vdW-DF3-opt2 predicts that trigonal Zn3In2S6 in P3m1 has a formation energy of -0.7 eV per atom.
optB86b-vdW gives monoclinic Tl2Hg3S4 in C2/c a formation energy of -0.2 eV per atom.
B3LYP predicts that IrSn2 in Fm-3m has a formation energy of -0.3 eV per atom.
Experimentally, Sc5Pb3 (P63/mcm) has a formation enthalpy of -490.4 kJ/mol (high-temperature direct synthesis calorimetry). MS2 predicts that hexagonal Sc5Pb3 in P6_3/mcm has a formation energy of -0.6 eV per atom.
r2SCAN0 gives orthorhombic BiCu3O2(SeO3)2Cl in Pmmn a formation energy of -1.0 eV per atom.
OFR2 predicts that tetragonal CeCu2Si2 in I4/mmm has a formation energy of -0.6 eV per atom.
DFT-r2SCAN gives orthorhombic Ca2Ge a formation energy of -0.7 eV per atom.
r2SCAN+rVV10 predicts that orthorhombic BaGd2CuO5 in Pnma has a formation energy of -3.0 eV per atom.
revPBE+D3 predicts that L12 Pd3Sn in Pm-3m has a formation energy of -0.6 eV per atom.
When SnTe (Fm-3m) is measured, the formation enthalpy is -15.04 kcal/mol. DFT-r2SCAN gives rocksalt SnTe a formation energy of -0.3 eV per atom.
optB86b-vdW predicts that tetragonal Sr3Cu2Sc2O5S2 in I4/mmm has a formation energy of -2.6 eV per atom.
Measurements on ScN (Fm-3m) find a formation enthalpy of -75 kcal/mol, or -1.63 eV/atom (298 K). B3LYP predicts that rock-salt ScN in Fm-3m has a formation energy of -2.1 eV per atom.
RPBE predicts that rhombohedral Na3Sn2ClF6 in R-3c has a formation energy of -2.3 eV per atom.
revTPSS predicts that 1T-CrTe2 has a formation energy of -0.2 eV per atom.
Measurements on CuP2 (P21/c) find a formation enthalpy of -121 kJ/mol, or -0.418 eV/atom (298.15 K). DFT-r2SCAN predicts that monoclinic CuP2 in P2_1/c has a formation energy of -0.2 eV per atom.
optB86b-vdW gives orthorhombic Ba3ThSe7 in Imm2 a formation energy of -1.7 eV per atom.